DFT (LDA) gives Al2AsP [P3m1] a G$_H$ of 44.34 GPa, a Young's modulus (Voigt–Reuss–Hill average) of 112.5 GPa, an elastic stiffness constant C$_{11}$ of 146.9 GPa, an elastic stiffness constant C$_{12}$ of 55.10 GPa and an elastic stiffness constant C$_{13}$ of 39.80 GPa.
PET-OMAD-S (machine-learned potential) gives Ga$_2$NP [P$\bar{4}$m2, no. 115] a G$_H$ of 63.62 GPa, a Young's modulus (Voigt–Reuss–Hill average) of 161.0 GPa, an elastic stiffness constant C$_{11}$ of 220.8 GPa, an elastic stiffness constant C$_{12}$ of 37.20 GPa, an elastic stiffness constant C$_{13}$ of 87.35 GPa and an elastic stiffness constant C$_{33}$ of 163.0 GPa.
Experimentally, unstrained Ga2O3 (β, C2/m) has a shear modulus of 88 GPa (single crystal) and a Young's modulus of 261 GPa (single crystal, thin suspended crystal, nanomechanical resonator). DFT (PBE) predicts that Ga$_2$O$_3$ [R$\bar{3}$, no. 148] (lattice fixed to that of Al$_2$O$_3$) has a G$_H$ of 110.9 GPa, a Young's modulus (Voigt–Reuss–Hill average) of 294.8 GPa, an elastic stiffness constant C$_{11}$ of 520.3 GPa, an elastic stiffness constant C$_{12}$ of 252.6 GPa and an elastic stiffness constant C$_{13}$ of 187.6 GPa.
Tersoff (force field) predicts that wurtzite SiGe [P63mc] has a G$_H$ of 56.95 GPa, a Young's modulus (Voigt–Reuss–Hill average) of 140.1 GPa, an E − E(P$\bar{6}$m2) of -2.25 meV/atom, a Hill-averaged Poisson ratio of 0.230, a Vickers hardness (empirical model) of 8.600 GPa and a longitudinal wave speed c$_L$ in a polycrystal of 6.425 km s⁻¹.
PBE+D3(BJ) gives ordered Mg$_{0.5}$Cd$_{0.5}$Cl$_2$ [P2/m, no. 10] a G$_H$ of 11.20 GPa, a Young's modulus (Voigt–Reuss–Hill average) of 28.76 GPa and a Hill-averaged Poisson ratio of 0.284.
EAM (force field) gives CoNi$_4$Cu$_5$ [P$\bar{6}$m2, no. 187] a G$_H$ of 64.66 GPa, a Young's modulus (Voigt–Reuss–Hill average) of 166.2 GPa, an elastic stiffness constant C$_{11}$ of 244.6 GPa, an elastic stiffness constant C$_{12}$ of 106.8 GPa, an elastic stiffness constant C$_{13}$ of 54.66 GPa and an elastic stiffness constant C$_{33}$ of 245.4 GPa.
SevenNet-0+D3(BJ) (machine-learned potential) predicts that SrCaHf$_2$O$_6$ [P4/mmm, no. 123] has a G$_H$ of 88.82 GPa, a Young's modulus (Voigt–Reuss–Hill average) of 226.9 GPa, an elastic stiffness constant C$_{11}$ of 352.9 GPa, an elastic stiffness constant C$_{12}$ of 81.04 GPa, an elastic stiffness constant C$_{13}$ of 77.60 GPa and an elastic stiffness constant C$_{33}$ of 348.3 GPa.
PET-OMat-S (machine-learned potential) gives BaSrAl$_7$Ge [P4mm, no. 99] a G$_H$ of 24.43 GPa, a Young's modulus (Voigt–Reuss–Hill average) of 63.53 GPa, an elastic stiffness constant C$_{11}$ of 79.82 GPa, an elastic stiffness constant C$_{12}$ of 36.22 GPa, an elastic stiffness constant C$_{13}$ of 37.71 GPa and an elastic stiffness constant C$_{33}$ of 96.81 GPa.
MACE-MPA-0 (machine-learned potential) predicts that CdHg$_5$Te$_6$ [C2, no. 5] has a G$_H$ of 10.37 GPa, a Young's modulus (Voigt–Reuss–Hill average) of 26.76 GPa, a Hill-averaged Poisson ratio of 0.290, a longitudinal wave speed c$_L$ in a polycrystal of 2.122 km s⁻¹, a transverse sound velocity v$_t$ of the polycrystalline aggregate of 1.155 km s⁻¹ and a θ$_D$ from elastic constants of 119.0 K.
PET-OMat-S (machine-learned potential) predicts that Rh$_5$Ni [P$\bar{6}$m2, no. 187] has a G$_H$ of 83.72 GPa, a Young's modulus (Voigt–Reuss–Hill average) of 223.8 GPa, an elastic stiffness constant C$_{11}$ of 379.0 GPa, an elastic stiffness constant C$_{12}$ of 155.8 GPa, an elastic stiffness constant C$_{13}$ of 151.6 GPa and an elastic stiffness constant C$_{33}$ of 375.2 GPa.
PET-OMAD-S (machine-learned potential) gives GeSi$_3$C$_3$Sn [R3m, no. 160] a G$_H$ of 78.65 GPa, a Young's modulus (Voigt–Reuss–Hill average) of 198.4 GPa, an elastic stiffness constant C$_{11}$ of 233.7 GPa, an elastic stiffness constant C$_{12}$ of 79.51 GPa, an elastic stiffness constant C$_{13}$ of 81.88 GPa and an elastic stiffness constant C$_{33}$ of 300.6 GPa.
PET-MAD-S 1.6 (machine-learned potential) gives ScGa2AlN4 [P-42m] a G$_H$ of 85.61 GPa, a Young's modulus (Voigt–Reuss–Hill average) of 221.5 GPa, an elastic stiffness constant C$_{11}$ of 248.9 GPa, an elastic stiffness constant C$_{12}$ of 147.6 GPa, an elastic stiffness constant C$_{13}$ of 143.8 GPa and an elastic stiffness constant C$_{33}$ of 243.1 GPa.
MACE-MPA-0 (machine-learned potential) predicts that Sn$_2$CGe [Pmn2$_1$, no. 31] has a G$_H$ of 32.23 GPa and a Young's modulus (Voigt–Reuss–Hill average) of 85.02 GPa.
DFT (PBE) gives Al$_3$NP$_2$ [P3m1, no. 156] a G$_H$ of 47.61 GPa, a Young's modulus (Voigt–Reuss–Hill average) of 122.8 GPa, an elastic stiffness constant C$_{11}$ of 155.2 GPa, an elastic stiffness constant C$_{12}$ of 66.33 GPa, an elastic stiffness constant C$_{13}$ of 54.13 GPa and an elastic stiffness constant C$_{33}$ of 224.9 GPa.
MACE-MPA-0 (machine-learned potential) gives TlGaPAs [I$\bar{4}$m2, no. 119] a G$_H$ of 19.62 GPa, a Young's modulus (Voigt–Reuss–Hill average) of 52.88 GPa, an ω$_{max}$(Γ) of the simulation cell of 285.6 cm-1 and an energy relative to the Pmm2 ordering of 1.463 meV/atom.
MACE-MPA-0 (machine-learned potential) gives ZnIrAs2 [R3m] a G$_H$ of 7.31 GPa, a Young's modulus (Voigt–Reuss–Hill average) of 21.01 GPa, an elastic stiffness constant C$_{11}$ of 58.32 GPa, an elastic stiffness constant C$_{12}$ of 45.13 GPa, an elastic stiffness constant C$_{13}$ of 55.28 GPa and an elastic stiffness constant C$_{33}$ of 101.6 GPa.
Measurements on Ca2NiWO6 (P21/c) find an ordered moment of 1.94 μB (for Ni, at 10 K, by neutron diffraction, on a powder). DFT (PBEsol) predicts that Ca$_2$NiWO$_6$ [Fm$\bar{3}$m, no. 225] has a G$_H$ of 73.96 GPa, a Young's modulus (Voigt–Reuss–Hill average) of 193.6 GPa, an elastic stiffness constant C$_{11}$ of 292.2 GPa, an elastic stiffness constant C$_{12}$ of 107.0 GPa, an elastic stiffness constant C$_{44}$ of 63.61 GPa and a maximum spin magnetic moment on a single atom of 1.566 μB.
SevenNet-l3i5 (machine-learned potential) predicts that MgZnSn2O6 [R3] has a G$_H$ of 56.51 GPa, a Young's modulus (Voigt–Reuss–Hill average) of 149.6 GPa, an elastic stiffness constant C$_{11}$ of 264.7 GPa, an elastic stiffness constant C$_{12}$ of 122.9 GPa, an elastic stiffness constant C$_{13}$ of 79.14 GPa and an elastic stiffness constant C$_{33}$ of 202.5 GPa.
PET-MAD-S 1.6 (machine-learned potential) predicts that Mg$_2$Hg$_3$STe$_4$ [Cm, no. 8] has a G$_H$ of 12.64 GPa and a Young's modulus (Voigt–Reuss–Hill average) of 34.34 GPa.
DFT (PBEsol) gives K2Na2OI2 [I4/mmm] a G$_H$ of 7.03 GPa, a Young's modulus (Voigt–Reuss–Hill average) of 18.62 GPa, an elastic stiffness constant C$_{11}$ of 33.90 GPa, an elastic stiffness constant C$_{12}$ of 2.74 GPa and an elastic stiffness constant C$_{13}$ of 11.74 GPa.
SevenNet-0 (machine-learned potential) predicts that RbVMnO6 [Imma] has a G$_H$ of 32.17 GPa and a Young's modulus (Voigt–Reuss–Hill average) of 83.72 GPa.
SevenNet-0 (machine-learned potential) predicts that CrTaN$_2$ [P4/mmm, no. 123] has a G$_H$ of 52.47 GPa, a Young's modulus (Voigt–Reuss–Hill average) of 150.2 GPa, an elastic stiffness constant C$_{11}$ of 436.6 GPa, an elastic stiffness constant C$_{12}$ of 424.5 GPa, an elastic stiffness constant C$_{13}$ of 218.7 GPa and an elastic stiffness constant C$_{33}$ of 663.6 GPa.
PET-OMat-S (machine-learned potential) predicts that PtCoFe$_6$ [R$\bar{3}$m, no. 166] has a G$_H$ of 79.51 GPa, a Young's modulus (Voigt–Reuss–Hill average) of 205.9 GPa, an elastic stiffness constant C$_{11}$ of 290.6 GPa, an elastic stiffness constant C$_{12}$ of 114.3 GPa, an elastic stiffness constant C$_{13}$ of 95.46 GPa and an elastic stiffness constant C$_{33}$ of 313.5 GPa.
MACE-MPA-0 (machine-learned potential) predicts that GdHgAl [P6$_3$/mmc, no. 194] has a G$_H$ of 42.76 GPa, a Young's modulus (Voigt–Reuss–Hill average) of 104.7 GPa, an elastic stiffness constant C$_{11}$ of 148.1 GPa, an elastic stiffness constant C$_{12}$ of 40.67 GPa, an elastic stiffness constant C$_{13}$ of 42.48 GPa and an elastic stiffness constant C$_{33}$ of 65.22 GPa.